Sr2ZnBN3 (P4/mmm) by BEEF-vdW -> atomic volume 16.5 Å3/atom
Sc3C2 (#164) by HSEsol+SOC -> atomic volume 16.4 Å3/atom
La8Sc2Sb2SeS3 (#12) by HSE06 -> atomic volume 29.8 Å3/atom
TlRbLi2TeSe (#6), (001)-plane biaxial strain: -1.5% by PBEsol -> atomic volume 26.7 Å3/atom
La2SnBr2 (R-3m), +1% biaxial strain in the (0001) plane by rVV10 -> atomic volume 36.3 Å3/atom
In2TeSe (#156) by BEEF-vdW -> atomic volume 36.4 Å3/atom
NbRu2Al (#123), ordering with P4/mmm symmetry, 67% of pairs unlike by r2SCAN -> atomic volume 14.5 Å3/atom; vs lab value: NbRu2Al (Fm-3m): volume = 14.43 Å³/atom (diffraction)
TaIr3Al2 (#123), under an applied pressure of 10 GPa by PBEsol -> atomic volume 13.6 Å3/atom
C5H7N11O6 (#2), under an applied pressure of 0.5 GPa by HSE06+D3(BJ) -> atomic volume 9.8 Å3/atom; vs lab value: C5H7N11O6 (P-1) at ambient pressure: volume = 9.97 Å³/atom (150 K, diffraction)
Cr5Re2 (I4/mmm) by vdW-DF2 -> atomic volume 13.2 Å3/atom
HfZr2PtAu2Al3 (#38), (001)-plane biaxial strain: -1.5% by SevenNet-0 (machine-learned potential) -> atomic volume 18.5 Å3/atom
YIr2In (#194), uniaxial [1-100] strain of +4.5% by r2SCAN -> atomic volume 20.0 Å3/atom
Ir2RhSe8 (P-1) by PET-OMAD-S (machine-learned potential) -> atomic volume 19.1 Å3/atom
CdHg3Se4 (#160) by r2SCAN -> atomic volume 29.5 Å3/atom
ZrV3O6 (#148) by PBEsol -> atomic volume 11.8 Å3/atom
Ti3WCu2 (#123) by TM -> atomic volume 14.8 Å3/atom
marcasite iridium pernitride by r2SCAN -> atomic volume 9.2 Å3/atom
Hf3Co2NiSi3 (#156) by PBEsol -> atomic volume 15.9 Å3/atom
Sr2BiNbO6 (#12) by PBEsol -> atomic volume 14.6 Å3/atom
HfV3CN2 (#44) by r2SCAN -> atomic volume 10.7 Å3/atom
TiPdPb (#216) by LDA -> atomic volume 19.5 Å3/atom
Zn3Hg3S5Se (P1) by r2SCAN -> atomic volume 23.1 Å3/atom
Ta4Se3S5 (#8), ordering with Cm symmetry, 58% of pairs unlike by rVV10 -> atomic volume 21.5 Å3/atom
VCo5Ga6 (#71) by r2SCAN -> atomic volume 12.1 Å3/atom
Ag2PbMo2O8 (#166) by r2SCAN -> atomic volume 15.1 Å3/atom
SrCa2TeN4 (#31) by PBEsol -> atomic volume 18.0 Å3/atom
In8Al2As8BiSb (Pm) by r2SCAN -> atomic volume 29.0 Å3/atom
ZrPt2S6 (C2/m), -0.5% uniaxial strain along [010] by rev-vdW-DF2 -> atomic volume 19.8 Å3/atom
AuBiTe (C2/c), +1.6% biaxial strain in the (001) plane by r2SCAN -> atomic volume 30.3 Å3/atom
La2PdCuO6 (R-3), +2% biaxial strain in the (0001) plane by mBEEF -> atomic volume 12.5 Å3/atom
Cs2TlI3 (#71) by r2SCAN -> atomic volume 53.6 Å3/atom
RbGaBiH (#156) by SG4 -> atomic volume 27.1 Å3/atom